{"compound": "LiTaIrAl", "space_group": "F-43m, no. 216", "system": "+4.5% biaxial strain in the (001) plane", "method": "PET-MAD-S 1.6 (machine-learned potential)", "atomic volume [Å³/atom]": 15}
{"compound": "Zr3S5Te", "space_group": "P3m1, no. 156", "system": "+1.5% uniaxial strain along [11-20]", "method": "BEEF-vdW", "atomic volume [Å³/atom]": 26}
{"compound": "Si", "space_group": "C2/m, no. 12", "system": "-1% uniaxial strain along [100]", "method": "PET-OMat-S (machine-learned potential)", "atomic volume [Å³/atom]": 21, "experiment": "unstrained Si (Fd-3m): volume = 20.02 Å³/atom (300 K, diffraction)"}
{"compound": "WInO4", "space_group": "C2/m, no. 12", "method": "PET-OMat-S (machine-learned potential)", "remark": "doubtful: it relaxed to a cell whose proportions differ from the given one's by over 8%", "atomic volume [Å³/atom]": 13}
{"compound": "ZrTi2NbN4", "space_group": "P4/mmm", "method": "r2SCAN meta-GGA", "atomic volume [Å³/atom]": 11}
{"compound": "Ti4GeSi7", "space_group": "P4mm", "method": "HSE06 hybrid DFT", "atomic volume [Å³/atom]": 14}
{"compound": "tetragonal perovskite BaTiO3", "system": "-0.8% biaxial strain in the (110) plane", "method": "PET-OMat-S (machine-learned potential)", "atomic volume [Å³/atom]": 13, "experiment": "unstrained BaTiO3 (P4mm): volume = 12.81 Å³/atom (298 K, diffraction)"}
{"compound": "CdBeZn2S4", "space_group": "P3m1", "method": "LC-ωPBE", "atomic volume [Å³/atom]": 19}
{"compound": "Ta2TiMo9", "space_group": "Immm", "method": "PET-OMat-S (machine-learned potential)", "atomic volume [Å³/atom]": 16}
{"compound": "ZrTiTe6", "space_group": "Pm", "method": "rVV10", "atomic volume [Å³/atom]": 29}
{"compound": "Ti4C3N", "space_group": "Pm-3m, no. 221", "method": "SevenNet-l3i5 (machine-learned potential)", "atomic volume [Å³/atom]": 10}
{"compound": "In2O3", "space_group": "P6_3/mmc, no. 194", "system": "at 4 GPa", "method": "r2SCAN meta-GGA", "atomic volume [Å³/atom]": 13, "experiment": "In2O3 (R-3c) at ambient pressure: volume = 12.61 Å³/atom (diffraction)"}